First-principles data

Compound & Space group & System & Theory & Remark & Heat of formation [eV per atom] & experiment \\
\hline
BrCl$_5$CsGa$_2$Rb & Imm2 & - & PET-OMat-S+D3(BJ) (machine-learned potential) & - & -1.63 & - \\
C$_3$NTi$_4$ & Pm$\bar{3}$m & - & r²SCAN & - & -1.30 & - \\
NbSiC2 & P63mc & - & r2SCAN+rVV10+SOC & - & 0.04 & - \\
MnP-type GeNi & - & - & LDA & - & -0.40 & - \\
wurtzite BeSe & P6$_3$mc & - & GGA-PBE & - & -0.79 & - \\
CuGdZn & Imm2 & - & PET-OMat-S (machine-learned potential) & - & -0.33 & - \\
BaMgHfZrO6 & I-4 & - & GGA-PBEsol & - & -3.13 & - \\
Sc2InAlO6 & R3 & - & LDA & doubtful: it includes the strain energy of another functional's geometry & -3.21 & - \\
Cd$_3$Te$_4$Zn & P3m1 & - & GGA-PBE & - & -0.44 & - \\
Hg$_3$S$_8$Zn$_5$ & P3m1 & - & PET-OMat-S (machine-learned potential) & - & -0.52 & - \\
Li$_8$O$_6$V & R$\bar{3}$ & - & TPSS & doubtful: it includes the strain energy of another functional's geometry & -2.04 & - \\
BN & F$\bar{4}$3m & - & LDA & - & -1.57 & formation enthalpy -266.9 kJ/mol, or -1.383 eV/atom (powder, 298.15 K, fluorine bomb calorimetry) \\
AlAs$_5$In$_4$NSc & P3m1 & - & PET-OMat-S (machine-learned potential) & - & -0.27 & - \\
Ag$_2$BaSe$_4$Sn & I222 & - & GGA-PBE & - & -0.74 & - \\
HfLi$_5$P$_3$ & C2/c & - & LDA & doubtful: it includes the strain energy of another functional's geometry & -0.80 & - \\
SeTe$_2$Zn$_3$ & P3m1 & - & GGA-PBEsol & - & -0.46 & - \\
O$_4$SiSn & P6$_3$mc & - & rSCAN & doubtful: it includes the strain energy of another functional's geometry & -2.21 & - \\
BiGe$_2$InTe$_5$ & P3m1 & - & optB86b-vdW & doubtful: it includes the strain energy of another functional's geometry & -0.19 & - \\
Al$_2$CoCu & P4/mmm & - & GGA-PBE & - & -0.41 & - \\
Ge$_4$PdPt$_3$ & Pm & - & PET-OMat-S (machine-learned potential) & - & -0.47 & - \\
AlInO$_3$ & C2/m & - & r²SCAN & - & -2.48 & - \\
B$_5$Co$_3$Ta$_2$Zr & P6$_3$/mmc & - & GGA-PBE & - & -0.34 & - \\
AlInN$_4$Sc$_2$ & R$\bar{3}$m & R$\bar{3}$m-ordered, unlike-pair fraction 20% & GGA-PBEsol & - & -1.28 & - \\
C$_5$Ti$_2$V$_6$ & R$\bar{3}$m & - & GGA-PBE & - & -0.55 & - \\